We ran r2SCAN+rVV10 on NbRhSn(100) (F$\bar{4}$3m) and found that its surface energy is 2.47 J/m^2.

When a substitutional iridium impurity at the rhodium site (IrRh) in Sc$_3$RhO$_6$ (R$\bar{3}$) is calculated with the study of a defect (r2SCAN, against HSE06's band edges), the defect formation energy for a midgap Fermi level, minimized over the allowed atomic chemical potentials is 0.82 eV and the formation energy of the defect on its preferred site (Fermi level at midgap, most favourable chemical potentials) is 0.82 eV.

We ran HSE06 on In$_4$AsP$_3$ (Amm2) and found that its calculated band gap is 1.05 eV.

We ran r²SCAN on Fe$_8$N (Fm$\bar{3}$m) and found that its mean atomic volume is 11.4 Å³ per atom.

When the (100) surface of BaCa2Ti2O7 (I4/mmm) is calculated with r²SCAN, the surface energy is 1.07 J/m^2.

When the (111) surface of CrB-type NbB (Cmcm) is calculated with r²SCAN (remark: on (111), next to Nb), the dissociation barrier of adsorbed NH$_3$ (r2SCAN) is 0.92 eV and the r²SCAN transition state energy for dissociative chemisorption of NH$_3$ is -0.307 eV.

When Cs$_3$La$_3$HgCd$_2$Se$_9$ (Cmcm) is calculated with HSE06, the calculated band gap is 2.76 eV.

We ran HSE06 on AgCd2AlTe4 (I-42m) and found that its calculated E$_g$^dir is 1.77 eV, its calculated fundamental gap including spin–orbit effects is 1.52 eV, its calculated density is 5.47 g/cm^3 and its energy relative to competing phases is 0 meV per atom.

We ran LDA on Mn$_3$Ir (P6$_3$/mmc) (compare: elements) and found that its V$_{LDA}$ is 11.02 Å³ per atom, its LDA formation energy is -0.158 eV/atom and its maximum local magnetic moment (LDA) is 0.00 μB.

We ran r2SCAN+rVV10 on Sr$_2$MnSn$_2$O$_8$ (C2/m) and found that its net spin moment is 0.00 Bohr magnetons per atom.

We ran r²SCAN on the (10-10) surface of Ti3GeC2 (P63/mmc) and found that its r2SCAN molecular adsorption energy of H$_2$ is -0.19 eV.

As measured, V5Si3 (I4/mcm) has a volume of 13.21 Å³/atom (diffraction). We ran r²SCAN on W5Si3-type V$_5$Si$_3$ and found that its mean atomic volume is 12.8 Å³ per atom.

When CoIr$_3$ (P6$_3$/mmc) is calculated with r²SCAN, the calculated density is 19.43 g/cm^3, the energy relative to competing phases is 46 meV per atom, the cohesive energy of the solid is 6.48 eV/atom and the electronic density of states at the Fermi level N(E$_F$) is 0.84 per eV per atom.

When Lu$_2$SI$_2$ (R$\bar{3}$m) is calculated with r²SCAN, the proportion of the equilibrium particle surface occupied by the dominant facet type is 89 % and the elongation of the equilibrium crystal habit is 1.

We ran r²SCAN on La$_2$Sb (I4/mmm) (remark: the magnetic order is undecided) and found that its net spin moment is 0.29 Bohr magnetons per atom.

We ran r²SCAN on Ag$_2$HgGeTe$_2$S$_2$ (C2) and found that its calculated density is 6.19 g/cm^3, its energy relative to competing phases is 44 meV per atom and its cohesive energy of the solid is 2.76 eV/atom.

We ran r²SCAN on Hf$_5$Zr$_5$Ga$_6$ (Amm2) (remark: the magnetic order is undecided) and found that its net spin moment is 0.09 Bohr magnetons per atom.

When the (11-20) surface of Fe3GaSi2 (P-3m1) (no spin) is calculated with r²SCAN, the vacuum work function is 4.85 eV.

We ran HSE06 on Bi3SbS6 (P21/m) and found that its calculated E$_g$^dir is 2.12 eV, its calculated fundamental gap including spin–orbit effects is 1.61 eV, its calculated density is 6.01 g/cm^3 and its energy relative to competing phases is 3 meV per atom.

When TiCu6Zn (Pmm2) is calculated with r2SCAN+rVV10, the modulus of rigidity is 53 GPa and the Young's modulus is 144 GPa.

When HgBeSe$_2$ (I$\bar{4}$2d) is calculated with r2SCANh, the net spin moment is 0.00 Bohr magnetons per atom.

In the lab, BaZnGeSe4 (Ama2) shows a band gap of 2.46 eV (powder). We ran HSE06 on BaZnGeSe4 (Ama2) and found that its calculated E$_g$^dir is 2.54 eV and its calculated fundamental gap including spin–orbit effects is 2.28 eV.

When Ag8Al3 (C2/m) is calculated with r²SCAN, the heat of formation is -0.03 eV/atom.

In the lab, ScRu (Pm-3m) shows a formation enthalpy of -89 kJ/mol (powder, direct synthesis calorimetry). When B2 ScRu is calculated with r²SCAN, the heat of formation is -0.56 eV/atom.

We ran r²SCAN on VFeCo$_4$Ga$_2$ (R$\bar{3}$m) and found that its bulk modulus is 196 GPa.

When V$_5$Ge (P4$_2$/mmc) is calculated with revTPSS, the heat of formation is -0.30 eV/atom.

We ran r2SCAN+rVV10 on Co$_2$TaTe$_2$ (Pnma) and found that its calculated density is 9.31 g/cm^3, its energy relative to competing phases is 52 meV per atom, its cohesive energy of the solid is 4.92 eV/atom and its electronic density of states at the Fermi level N(E$_F$) is 0.29 per eV per atom.

When MoGa$_{15}$Ge$_4$Sb$_8$Te$_4$ (P1) is calculated with r2SCAN+rVV10, the mean atomic volume is 27.4 Å³ per atom.

We ran r2SCAN+rVV10 on GaAlSb$_2$(100) (P$\bar{4}$m2) and found that its ionization potential (semilocal DFT) is 4.83 eV and its CBM depth below vacuum (semi-local functional) is 4.01 eV.

When K$_3$I$_2$Br (P$\bar{3}$m1) is calculated with G₀W₀@r2SCAN, before the exciton, the calculated E$_g$ (G0W0, no excitonic correction) is 6.50 eV.

When TbOBr (P4/nmm) is calculated with r²SCAN (remark: 4f moments left out), the net spin moment is 0.00 Bohr magnetons per atom.

When BaSnSb$_2$ (P2$_1$/m) is calculated with r2SCAN+rVV10, the net spin moment is 0.00 Bohr magnetons per atom.